formula & space group & system & method & remark & result & measured \\
\hline
ordered Ta0.5Nb0.5I3Br & C2, #5 & +1.5% uniaxial strain parallel to [010] & HSE06+D3 & doubtful & direction-averaged hole mass m_h (harmonic mean) 0.803 m0 & - \\
CuInBr4 & I-4, #82 & - & PET-MAD-S 1.6 (machine-learned potential) & - & enthalpy of formation -0.91 eV atom⁻¹ & - \\
Fe2Pd3Pt2Ni & Amm2, #38 & - & LDA & - & net magnetization 0.92 Bohr magnetons per atom & - \\
ScTi2NiO6 & R3, #146 & - & PBEsol & - & D(E) averaged from about 0.2 eV below to about 0.2 eV above E_F 0.500 states/eV per atom; spin polarisation in the vicinity of the Fermi level -94.57 %; max. atomic spin moment m_s 1.179 μB & - \\
Rb4AgI5 & Immm & on the lattice of Rb4KI5 & HSE06 & - & theoretical energy gap 3.27 eV & - \\
Cs4Mg2Cd2Sb3As & Fmm2 & at 0.5 GPa & PBEsol & doubtful: the gap is so narrow that the bands may be inverted & electron effective mass m* 0.18 m0 & - \\
SrRu2GeAs & Fmm2, #42 & I4mm ordered phase & PBEsol & doubtful: it relaxed to a cell whose proportions differ from the given one's by over 8% & D(E) averaged from about 0.4 eV below to about 0.4 eV above E_F 0.492 states/eV per atom & - \\
half-Heusler MgPtSn & - & - & PBEsol & - & D(E) averaged from about 0.2 eV below to about 0.2 eV above E_F 0.428 states/eV per atom; average Fermi velocity 9.594 10⁵ m/s; G_Hill 34.33 GPa; E_VRH 92.49 GPa; C11 144.6 GPa; C12 79.02 GPa & - \\
CsRbK4Cl6 & C2/m, #12 & using the CsRbK4Br6 cell parameters & BEEF-vdW & - & theoretical E_g (direct) 4.594 eV & - \\
Mn3Pt12Cu & P4/mmm, #123 & - & PBEsol+SOC & - & D(E) averaged from about 0.4 eV below to about 0.4 eV above E_F 0.912 states/eV per atom; max. atomic spin moment m_s 3.716 μB; maximum magnitude of the site-projected orbital moment 0.024 μB & - \\
selenium monosulfide & P1, #1 & under biaxial strain of +1% in the (001) plane & PBEsol+D3(BJ) & - & electron effective mass m* 0.86 m0 & - \\
BaSrMgGa2P4 & Cm, #8 & - & PBEsol & doubtful: the gap is so narrow that the bands may be crossed or inverted & theoretical E_g (direct) 0.463 eV & - \\
NaClF & I4/mmm & - & HSEsol & - & theoretical energy gap 3.49 eV & - \\
ordered Hf0.5Ti0.5MoSi4 & P2, #3 & - & rev-vdW-DF2 & - & enthalpy of formation -0.40 eV atom⁻¹ & - \\
HfTaF6 & Fm-3m, #225 & - & PET-OMat-S (machine-learned potential) & without LO-TO splitting & highest Γ-point phonon frequency 534 1/cm & - \\
FeB-type manganese monoboride & Pnma, #62 & -1.5% uniaxial strain parallel to [010] & r²SCAN & - & D(E) averaged from about 0.2 eV below to about 0.2 eV above E_F 0.226 states/eV per atom; spin polarisation in the vicinity of the Fermi level 2.16 %; max. atomic spin moment m_s 2.185 μB & - \\
SnSi8C & R3m, #160 & under an applied pressure of 9 GPa & revTPSS & - & theoretical energy gap 0.00 eV & - \\
Pd6CoAl2 & Fmmm, #69 & - & rMS-RPBEl & - & D(E) averaged from about 0.2 eV below to about 0.2 eV above E_F 0.372 states/eV per atom; spin polarisation in the vicinity of the Fermi level -17.10 %; max. atomic spin moment m_s 2.090 μB & - \\
CaGe2S3 & I4/mmm, #139 & - & PBEsol & - & direction-averaged hole mass m_h (harmonic mean) 0.083 m0 & - \\
Pd3Pt3Ge8 & P2/m & P2/m order with 0% unlike pairs & PET-OMat-S (machine-learned potential) & - & total energy with respect to the P2/m configuration with 100% unlike-atom pairs 3.960 meV atom⁻¹ & - \\
GePb5C2 & Pm, #6 & - & HSE06 & doubtful: it includes the strain energy of another functional's geometry & enthalpy of formation 0.63 eV atom⁻¹ & - \\
CoPd3 & Cmmm, #65 & - & PBEsol & - & D(E) averaged from about 0.2 eV below to about 0.2 eV above E_F 1.367 states/eV per atom; average Fermi velocity 2.591 10⁵ m/s; spin polarisation in the vicinity of the Fermi level -66.94 %; G_Hill 80.85 GPa; E_VRH 214.5 GPa; max. atomic spin moment m_s 2.092 μB & CoPd3 (alloy, Fm-3m): ordered moment = 2 μB (for Co, neutron diffuse scattering) \\
Nb15Al & Pm-3m, #221 & - & PBEsol & - & D(E) averaged from about 0.4 eV below to about 0.4 eV above E_F 1.142 states/eV per atom & - \\
Zr3Bi2Sb & Cmcm & - & PBEsol & - & D(E) averaged from about 0.4 eV below to about 0.4 eV above E_F 0.612 states/eV per atom; G_Hill 60.29 GPa; E_VRH 150.3 GPa; Poisson's ratio (Hill) 0.246; polycrystalline longitudinal elastic wave velocity v_l 4.361 km s⁻¹; polycrystalline transverse sound velocity 2.531 km s⁻¹ & - \\